Simulation summary

Q: What does PBE+SOC give for CsKH$_2$ (space group R-3m) (remark: doubtful: it includes the strain energy of another functional's geometry)?
A: The formation energy per atom is -0.30 eV atom⁻¹.

Task: estimate the DFT-PBEsol result for PbMnTi2O6 (space group P4/mmm).
Answer: formation energy per atom -2.21 eV atom⁻¹

Q: What does DFT-PBEsol give for HfNb$_3$ (space group P-6m2)?
A: The formation energy per atom is 0.30 eV atom⁻¹.

Q: What does PET-MAD-S 1.6 (machine-learned potential) give for InAlAsSb (space group R3m)?
A: The formation energy per atom is -0.34 eV atom⁻¹.

Task: estimate the DFT (LDA) result for Mn2Ni4PbGa (space group R-3m) (remark: doubtful: it includes the strain energy of another functional's geometry).
Answer: formation energy per atom 0.01 eV atom⁻¹

Q: What does DFT-PBE give for cubic SrSnO$_3$?
A: The formation energy per atom is -2.18 eV atom⁻¹.

Task: estimate the DFT-PBE result for CoAg3 (space group Pmm2).
Answer: formation energy per atom 0.32 eV atom⁻¹

Q: What does PBE+U give for LiFeOF$_2$ (space group C2/c)?
A: The formation energy per atom is -2.54 eV atom⁻¹.

Task: estimate the vdW-DF-cx result for VMoN$_2$ (space group P-3m1) (remark: doubtful: it includes the strain energy of another functional's geometry).
Answer: formation energy per atom -1.00 eV atom⁻¹

Q: What does PET-OMat-S (machine-learned potential) give for AlB$_2$P$_3$ (space group Cmcm) (remark: doubtful: it includes the strain energy of another functional's geometry)?
A: The formation energy per atom is 0.12 eV atom⁻¹.

Q: What does PET-OMat-S (machine-learned potential) give for Ta2MoCN2 (space group P-6m2)?
A: The formation energy per atom is -0.68 eV atom⁻¹.

Task: estimate the PET-OMat-S (machine-learned potential) result for CuAuTe (space group Cmcm).
Answer: formation energy per atom 0.06 eV atom⁻¹

Task: estimate the rev-vdW-DF2 result for c-BN.
Answer: formation energy per atom -1.36 eV atom⁻¹
When it is measured, the formation enthalpy is -266.9 kJ/mol (powder, 298.15 K, fluorine bomb calorimetry).

Q: What does PET-OMat-S (machine-learned potential) give for Cr$_3$MnGaAl (space group P4mm)?
A: The formation energy per atom is -0.11 eV atom⁻¹.

Task: estimate the DFT-PBEsol result for TaTiC$_2$ (space group P4/mmm).
Answer: formation energy per atom -0.86 eV atom⁻¹

Q: What does SevenNet-l3i5 (machine-learned potential) give for HfRuSi$_2$ (space group Pmma)?
A: The formation energy per atom is -0.55 eV atom⁻¹.

Q: What does DFT (r2SCAN) give for ReRu (space group Pm-3m) (remark: doubtful: it includes the strain energy of another functional's geometry)?
A: The formation energy per atom is 0.55 eV atom⁻¹.

Q: What does MACE-MPA-0 (machine-learned potential) give for PbRuSe$_4$ (space group Cmmm)?
A: The formation energy per atom is -0.04 eV atom⁻¹.

Task: estimate the DFT (r2SCAN) result for Sr$_2$Pt$_5$Cd$_5$ (space group P-6m2) (remark: doubtful: it includes the strain energy of another functional's geometry).
Answer: formation energy per atom -0.54 eV atom⁻¹

Q: What does DFT-PBE give for SrSc$_2$ZrO$_6$ (space group R32)?
A: The formation energy per atom is -3.23 eV atom⁻¹.

Q: What does DFT (r2SCAN) give for TaNbC$_2$ (space group Pmm2)?
A: The formation energy per atom is -0.27 eV atom⁻¹.

Task: estimate the revPBE+D3(BJ) result for Ag$_4$TeO$_5$ (space group P-1) (remark: doubtful: it includes the strain energy of another functional's geometry).
Answer: formation energy per atom -0.36 eV atom⁻¹

Task: estimate the PBE+U result for KFeV$_2$O$_6$ (space group P4mm).
Answer: formation energy per atom -2.12 eV atom⁻¹

Task: estimate the MACE-MPA-0 (machine-learned potential) result for NaLaSn$_2$O$_6$ (space group Fm-3m).
Answer: formation energy per atom -2.16 eV atom⁻¹

Task: estimate the DFT-PBEsol result for ScRuP (space group P-62m).
Answer: formation energy per atom -1.25 eV atom⁻¹

Task: estimate the PET-OMat-S (machine-learned potential) result for Cd3PBi (space group Cmme).
Answer: formation energy per atom 0.11 eV atom⁻¹

Q: What does DFT-PBE give for VMn$_2$Al (space group Pm-3m) (remark: doubtful)?
A: The formation energy per atom is -0.30 eV atom⁻¹.

Task: estimate the revTPSS result for TaWMoP$_3$ (space group Amm2) (remark: doubtful: it includes the strain energy of another functional's geometry).
Answer: formation energy per atom -0.69 eV atom⁻¹

Task: estimate the DFT-PBEsol result for SnSi$_9$ (space group Imm2).
Answer: formation energy per atom 0.05 eV atom⁻¹

Q: What does DFT (LDA) give for Hf$_2$ZrNbO$_8$ (space group Pmm2) (remark: doubtful: it includes the strain energy of another functional's geometry)?
A: The formation energy per atom is -3.58 eV atom⁻¹.

Task: estimate the DFT-PBE result for Hf$_3$SnO$_8$ (space group P-4m2).
Answer: formation energy per atom -2.93 eV atom⁻¹

Task: estimate the MACE-MPA-0 (machine-learned potential) result for YScO$_3$ (space group P6$_3$/mmc).
Answer: formation energy per atom -3.68 eV atom⁻¹